Calculated properties

crystal & symmetry & case & lab value & method & result \\
\hline
GaAlP2 & R3m & under biaxial strain of -2.25% in the (11-20) plane & - & DFT (PBEsol) & lattice constant a 3.808 Å; lattice constant c 18.47 Å; density 3.346 g/cm³; mean distance to the nearest neighbour 2.328 Å; shortest distance from Ga to its first shell of neighbours 2.328 Å; longest distance from Ga to its first shell of neighbours 2.351 Å \\
W4Se5Te3 & P3m1 & - & - & PBE+D3(BJ) & lattice constant a 3.355 Å; lattice constant c 26.26 Å; density 9.815 g/cm³; mean distance to the nearest neighbour 2.584 Å \\
Mg3Y2As4 & P-43m & - & - & DFT (PBE) & lattice constant a 6.417 Å; density 3.460 g/cm³; mean distance to the nearest neighbour 2.748 Å; shortest distance from Y to its first shell of neighbours 2.724 Å; longest distance from Y to its first shell of neighbours 2.833 Å \\
In5P3As2 & Imm2 & - & - & DFT (PBEsol) & lattice constant a 4.217 Å; lattice constant b 21.08 Å; lattice constant c 5.952 Å; density 5.126 g/cm³; mean distance to the nearest neighbour 2.562 Å \\
CdMnSe2 & R3m & - & - & DFT (PBE) & lattice constant a 4.285 Å; lattice constant c 20.80 Å; density 4.898 g/cm³; mean distance to the nearest neighbour 2.578 Å \\
Ti8Si5Ge3 & Pm & under biaxial strain of -1% in the (001) plane & - & DFT (PBEsol) & lattice constant a 8.302 Å; lattice constant b 3.571 Å; lattice constant c 8.761 Å; density 5.254 g/cm³; mean distance to the nearest neighbour 2.584 Å; shortest distance from Si to its first shell of neighbours 2.552 Å \\
PbSiGe2 & P3m1 & -2.25% strain applied along the [0001] axis & - & r2SCAN meta-GGA & lattice constant a 4.198 Å; lattice constant c 13.55 Å; density 6.110 g/cm³; mean distance to the nearest neighbour 2.485 Å; shortest distance from Si to its first shell of neighbours 2.365 Å; longest distance from Si to its first shell of neighbours 2.661 Å \\
Bi2Sb2Se3Te3 & C2/m & - & - & DFT (PBEsol) & lattice constant a 19.97 Å; lattice constant b 4.199 Å; lattice constant c 7.241 Å; density 7.055 g/cm³; mean distance to the nearest neighbour 2.890 Å; β of the conventional cell 96.59 ° \\
BaAu5 & P6/mmm & - & a = 5.69, c = 4.542 Å (diffraction) & DFT-LDA & lattice constant a 5.676 Å; lattice constant c 4.467 Å; density 14.95 g/cm³; mean distance to the nearest neighbour 2.854 Å \\
Rb3Co2O4 & Cmcm & - & - & PBE+U & lattice constant a 6.331 Å; lattice constant b 9.780 Å; lattice constant c 10.81 Å \\
CoFe & Cmmm & +1.5% strain applied along the [100] axis & unstrained CoFe (phase not stated): density 8.3 g/cm³ (Permendur, nominal 50% Co) & DFT (PBEsol) & lattice constant a 2.831 Å; lattice constant b 3.976 Å; lattice constant c 3.933 Å; density 8.610 g/cm³; mean distance to the nearest neighbour 2.423 Å; shortest distance from Fe to its first shell of neighbours 2.423 Å \\
Ta2O5 & Pmmn & -0.75% uniaxial strain along [010] & unstrained Ta2O5 (rhombic): density 8.2 g/cm³ & DFT (PBE) & lattice constant a 3.884 Å; lattice constant b 13.03 Å; lattice constant c 3.911 Å; density 7.416 g/cm³; mean distance to the nearest neighbour 1.918 Å; shortest distance from Ta to its first shell of neighbours 1.875 Å \\
Y2Pd2Pb & P4/mbm & +0.5% strain applied along the [001] axis & unstrained Y2Pd2Pb (P4/mbm): a = 7.726, c = 3.678 Å (diffraction) & r2SCAN meta-GGA & lattice constant a 7.773 Å; lattice constant c 3.732 Å; density 8.805 g/cm³; mean distance to the nearest neighbour 2.871 Å; shortest distance from Pd to its first shell of neighbours 2.745 Å; longest distance from Pd to its first shell of neighbours 3.073 Å \\
Ga4As3Bi & Pmm2 & at 6 GPa & - & DFT (PBEsol) & lattice constant a 4.001 Å; lattice constant b 8.021 Å; lattice constant c 5.670 Å; density 6.504 g/cm³; mean distance to the nearest neighbour 2.423 Å; shortest distance from As to its first shell of neighbours 2.381 Å \\
tetragonal SiS2 & - & - & a = 5.42, c = 8.718 Å (diffraction); SiS2 (orthorhombic, Ibam): density 2.02 g/cm³ & DFT (PBEsol) & lattice constant a 5.502 Å; lattice constant c 8.605 Å; density 2.351 g/cm³; mean distance to the nearest neighbour 2.141 Å; shortest distance from Si to its first shell of neighbours 2.141 Å; longest distance from Si to its first shell of neighbours 2.141 Å \\
GdMn4Si2 & Pnnm & - & - & PBE+U & lattice constant a 6.767 Å; lattice constant b 14.84 Å; lattice constant c 3.906 Å \\
HAlO2 & Cmc21 & - & a = 2.876, b = 12.24, c = 3.709 Å (diffraction, on the paper's own axes); HAlO2 (diaspore, Pnma): density 3.4 g/cm³ (specific gravity) & PBE+D3(BJ) & lattice constant a 2.875 Å; lattice constant b 11.91 Å; lattice constant c 3.721 Å; density 3.126 g/cm³; mean distance to the nearest neighbour 1.450 Å; longest distance from O to its first shell of neighbours 1.958 Å \\
SrCo9Pb2 & P4/mbm & - & - & DFT (PBE) & lattice constant a 8.285 Å; lattice constant c 5.166 Å \\
GaAl3N4 & P-43m & - & - & DFT (PBE) & lattice constant a 4.437 Å; density 3.929 g/cm³; mean distance to the nearest neighbour 1.914 Å \\
Sn2HfGeN4 & Cm & +0.75% uniaxial strain along [100] & - & DFT (PBE) & lattice constant a 9.603 Å; lattice constant b 5.890 Å; lattice constant c 5.332 Å; density 7.119 g/cm³; mean distance to the nearest neighbour 1.999 Å; shortest distance from Hf to its first shell of neighbours 2.036 Å \\
SnPbHf2O6 & Amm2 & +2% biaxial strain in the (010) plane & - & r2SCAN meta-GGA & lattice constant a 8.330 Å; lattice constant b 5.745 Å; lattice constant c 6.062 Å; density 8.916 g/cm³; mean distance to the nearest neighbour 2.080 Å; shortest distance from Sn to its first shell of neighbours 2.160 Å \\
NbN & P63mc & - & NbN (δ, cubic, B1 (rock-salt), Fm-3m): density 8.47 g/cm³ (calculated from X-ray lattice constants) & DFT (PBE) & lattice constant a 3.187 Å; lattice constant c 6.009 Å; density 6.718 g/cm³; mean distance to the nearest neighbour 1.982 Å \\
HfTiMo2Si8 & Pm & under biaxial strain of -0.8% in the (100) plane & - & r2SCAN meta-GGA & lattice constant a 7.124 Å; lattice constant b 3.500 Å; lattice constant c 7.223 Å; density 6.090 g/cm³; mean distance to the nearest neighbour 2.485 Å; shortest distance from Ti to its first shell of neighbours 2.556 Å \\
BaPSe3 & P21/c & +0.8% uniaxial strain along [001] & BaPSe3 (P21/c): a = 7.046 Å (single crystal, single-crystal X-ray diffraction, on the paper's own axes) & DFT (PBE) & lattice constant a 7.138 Å; lattice constant b 8.102 Å; lattice constant c 12.58 Å; density 4.458 g/cm³; mean distance to the nearest neighbour 2.439 Å; shortest distance from P to its first shell of neighbours 2.203 Å \\
Si8C7Ge & Pm & +1.5% strain applied along the [010] axis & - & DFT (PBEsol) & lattice constant a 5.512 Å; lattice constant b 3.181 Å; lattice constant c 10.48 Å; density 3.446 g/cm³; mean distance to the nearest neighbour 1.916 Å; shortest distance from Ge to its first shell of neighbours 2.191 Å \\
Sr2HfTiO6 & Fm-3m & under biaxial strain of +1.6% in the (111) plane & - & DFT (PBE) & lattice constant a 8.133 Å; density 6.147 g/cm³; mean distance to the nearest neighbour 2.164 Å; shortest distance from O to its first shell of neighbours 1.986 Å; longest distance from O to its first shell of neighbours 2.081 Å; strain normal to the (111) plane -1.112 % \\
SnH4 & Cmcm & - & - & DFT (PBEsol) & lattice constant a 4.197 Å; lattice constant b 10.91 Å; lattice constant c 4.483 Å; density 3.971 g/cm³; mean distance to the nearest neighbour 1.111 Å \\
Ti3Nb3Al2C4 & P3m1 & - & - & r2SCAN meta-GGA & lattice constant a 3.111 Å; lattice constant c 18.73 Å; density 5.545 g/cm³; mean distance to the nearest neighbour 2.261 Å \\
rock-salt AlN & - & under 3 GPa & AlN (Fm-3m) at ambient pressure: a = 4.045 Å (powder); AlN (point group 6mm, P63mc) at ambient pressure: density 3.26 g/cm³ & DFT (PBEsol) & lattice constant a 4.030 Å; density 4.160 g/cm³; mean distance to the nearest neighbour 2.015 Å; shortest distance from N to its first shell of neighbours 2.015 Å; longest distance from N to its first shell of neighbours 2.015 Å; change in volume -1.104 % \\
MnZnO2 & P1 & - & - & DFT (PBE) & lattice constant a 3.253 Å; lattice constant b 5.801 Å; lattice constant c 6.223 Å; density 4.992 g/cm³; mean distance to the nearest neighbour 2.004 Å \\
KCoO2 & Cmme & +1% biaxial strain in the (110) plane & unstrained KCoO2 (tetragonal, P4/nmm): density 3.65 g/cm³ (powder, directly measured, not X-ray density) & DFT (PBEsol) & lattice constant a 5.357 Å; lattice constant b 5.282 Å; lattice constant c 7.966 Å; density 3.831 g/cm³; mean distance to the nearest neighbour 2.036 Å; shortest distance from Co to its first shell of neighbours 1.740 Å \\
alpha-cristobalite SiO2 & - & -1% strain applied along the [110] axis & unstrained SiO2 (low cristobalite, P41212): density 2.3 g/cm³ (296 K); unstrained SiO2 (low-cristobalite, P41212): a = 4.973, c = 6.95 Å (X-ray diffraction) & DFT (PBE) & lattice constant a 5.052 Å; lattice constant c 7.069 Å; density 2.212 g/cm³; mean distance to the nearest neighbour 1.636 Å; shortest distance from Si to its first shell of neighbours 1.636 Å; longest distance from Si to its first shell of neighbours 1.636 Å \\